- CuAlCl4 [P-42c], at 300 K: r²SCAN lattice thermal conductivity 0.58 W/(m K), isotopically pure lattice thermal conductivity 0.58 W/(m K), lattice thermal conductivity in 100 nm grains 0.50 W/(m K), lattice thermal diffusivity 0.38 mm²/s, isochoric heat capacity 1.52 MJ/(m³ K), heat capacity weighted anharmonic linewidth percent of frequency 7.6
- La₂CoGaO₆ [R-3], at 600 K: r2SCAN+U lattice thermal conductivity 1.9 W/(m K), isotopically pure lattice thermal conductivity 1.9 W/(m K), lattice thermal conductivity in 100 nm grains 1.8 W/(m K), lattice thermal diffusivity 0.56 mm²/s, isochoric heat capacity 3.42 MJ/(m³ K), heat capacity weighted anharmonic linewidth percent of frequency 6.9
- Ba4Co6F19 [C2], at 300 K: r2SCAN+U lattice thermal conductivity 1.9 W/(m K), isotopically pure lattice thermal conductivity 1.9 W/(m K), lattice thermal conductivity in 100 nm grains 1.6 W/(m K), lattice thermal diffusivity 0.74 mm²/s, isochoric heat capacity 2.55 MJ/(m³ K), heat capacity weighted anharmonic linewidth percent of frequency 3.9
- PtS [P4₂/mmc], at 300 K: r²SCAN lattice thermal conductivity 75 W/(m K), isotopically pure lattice thermal conductivity 79 W/(m K), lattice thermal conductivity in 100 nm grains 27 W/(m K), lattice thermal diffusivity 39 mm²/s, isochoric heat capacity 1.92 MJ/(m³ K), heat capacity weighted anharmonic linewidth percent of frequency 0.21
- Al₂O₃ [Pbca], at 600 K: r²SCAN lattice thermal conductivity 9.4 W/(m K), isotopically pure lattice thermal conductivity 9.4 W/(m K), lattice thermal conductivity in 100 nm grains 7.8 W/(m K), lattice thermal diffusivity 2.2 mm²/s, isochoric heat capacity 4.34 MJ/(m³ K), heat capacity weighted anharmonic linewidth percent of frequency 2.0
- Sr₂Ni(BO₃)₂ [C2/m], at 600 K: r2SCAN+U lattice thermal conductivity (a) 2.2 W/(m K), lattice thermal conductivity (b) 2.3 W/(m K), lattice thermal conductivity (c) 1.9 W/(m K)
- α-KGdW₂O₈, at 300 K: r²SCAN lattice thermal conductivity (a) 2.2 W/(m K), lattice thermal conductivity (b) 1.1 W/(m K), lattice thermal conductivity (c) 2.2 W/(m K) [measured: thermal conductivity = 3.8 W/(m K) (undoped)]
- perovskite YTiO₃ [Pnma], at 300 K: r2SCAN+U lattice thermal conductivity 6.0 W/(m K), isotopically pure lattice thermal conductivity 6.0 W/(m K), lattice thermal conductivity in 100 nm grains 4.3 W/(m K), lattice thermal diffusivity 2.1 mm²/s, isochoric heat capacity 2.82 MJ/(m³ K), heat capacity weighted anharmonic linewidth percent of frequency 2.0
- ZnNi₉O₁₀ [P-1], at 600 K: r2SCAN+U lattice thermal conductivity 9.7 W/(m K), isotopically pure lattice thermal conductivity 9.8 W/(m K), lattice thermal conductivity in 100 nm grains 6.8 W/(m K), lattice thermal diffusivity 2.3 mm²/s, isochoric heat capacity 4.26 MJ/(m³ K), heat capacity weighted anharmonic linewidth percent of frequency 4.2
- MnFeSe2 [P-4m2], at 300 K: r2SCAN+rVV10 lattice thermal conductivity (a) 11 W/(m K), lattice thermal conductivity (b) 11 W/(m K), lattice thermal conductivity (c) 2.0 W/(m K)
- NiFeGaO₄ [Imma], at 600 K: r2SCAN+U lattice thermal conductivity 12 W/(m K), isotopically pure lattice thermal conductivity 12 W/(m K), lattice thermal conductivity in 100 nm grains 7.0 W/(m K), lattice thermal diffusivity 3.2 mm²/s, isochoric heat capacity 3.74 MJ/(m³ K), heat capacity weighted anharmonic linewidth percent of frequency 2.7
- CaMg2Se3 [Immm], at 300 K: r²SCAN lattice thermal conductivity (a) 3.5 W/(m K), lattice thermal conductivity (b) 3.2 W/(m K), lattice thermal conductivity (c) 2.5 W/(m K)
- Ba₄As₂Se [Fd-3m], at 300 K: r2SCAN+rVV10 lattice thermal conductivity 1.8 W/(m K), isotopically pure lattice thermal conductivity 1.8 W/(m K), lattice thermal conductivity in 100 nm grains 1.4 W/(m K), lattice thermal diffusivity 2.0 mm²/s, isochoric heat capacity 0.90 MJ/(m³ K), heat capacity weighted anharmonic linewidth percent of frequency 1.4
- TaOI₂ [C2/m], at 300 K: r2SCAN+rVV10 lattice thermal conductivity (a) 1.8 W/(m K), lattice thermal conductivity (b) 25 W/(m K), lattice thermal conductivity (c) 13 W/(m K)
- SrAu₂Se₂ [I4₁/amd], at 300 K: r2SCAN+rVV10 lattice thermal conductivity 1.2 W/(m K), isotopically pure lattice thermal conductivity 1.2 W/(m K), lattice thermal conductivity in 100 nm grains 1.1 W/(m K), lattice thermal diffusivity 0.75 mm²/s, isochoric heat capacity 1.54 MJ/(m³ K), heat capacity weighted anharmonic linewidth percent of frequency 4.7
- double perovskite NaLa₂RuO₆, at 600 K: r²SCAN lattice thermal conductivity 1.7 W/(m K), isotopically pure lattice thermal conductivity 1.7 W/(m K), lattice thermal conductivity in 100 nm grains 1.4 W/(m K), lattice thermal diffusivity 0.57 mm²/s, isochoric heat capacity 2.93 MJ/(m³ K), heat capacity weighted anharmonic linewidth percent of frequency 6.6
- YbPO4 [I41/amd], at 300 K: r²SCAN lattice thermal conductivity (a) 11 W/(m K), lattice thermal conductivity (b) 11 W/(m K), lattice thermal conductivity (c) 15 W/(m K) [measured: thermal conductivity = 11.71 W/(m K) (polycrystal, 98% dense, 293 K, from thermal diffusivity and specific heat)]
- Ac2GeCl2 [P-3m1], at 600 K: r2SCAN+rVV10 lattice thermal conductivity (a) 1.5 W/(m K), lattice thermal conductivity (b) 1.5 W/(m K), lattice thermal conductivity (c) 0.97 W/(m K)
- ordered Cd₀.₅Zn₀.₅SnAs₂ [I-4], at 300 K: r2SCAN+rVV10 lattice thermal conductivity (a) 10 W/(m K), lattice thermal conductivity (b) 10 W/(m K), lattice thermal conductivity (c) 10 W/(m K)
- La₃SbO₃ [C2/m], at 600 K: r²SCAN lattice thermal conductivity (a) 1.1 W/(m K), lattice thermal conductivity (b) 1.9 W/(m K), lattice thermal conductivity (c) 1.1 W/(m K)
- BaSr₅S₆ [C2/m], at 300 K: r2SCAN+rVV10 lattice thermal conductivity (a) 6.7 W/(m K), lattice thermal conductivity (b) 6.4 W/(m K), lattice thermal conductivity (c) 6.9 W/(m K)
- CrSbSe [P2₁3], at 600 K: r²SCAN lattice thermal conductivity 6.4 W/(m K), isotopically pure lattice thermal conductivity 6.5 W/(m K), lattice thermal conductivity in 100 nm grains 3.9 W/(m K), lattice thermal diffusivity 3.4 mm²/s, isochoric heat capacity 1.87 MJ/(m³ K), heat capacity weighted anharmonic linewidth percent of frequency 1.5
- MnSnTe₂ [R-3m], at 300 K: r2SCAN+rVV10 (remark: metallic, and in good metals electrons carry most of the heat; the lattice part leaves out scattering by electrons, so may be too high) lattice thermal conductivity (a) 1.6 W/(m K), lattice thermal conductivity (b) 1.6 W/(m K), lattice thermal conductivity (c) 1.9 W/(m K)
- InAl2As3 [Cc], at 300 K: r2SCAN+rVV10 lattice thermal conductivity 21 W/(m K), isotopically pure lattice thermal conductivity 21 W/(m K), lattice thermal conductivity in 100 nm grains 6.7 W/(m K), lattice thermal diffusivity 13 mm²/s, isochoric heat capacity 1.54 MJ/(m³ K), heat capacity weighted anharmonic linewidth percent of frequency 0.37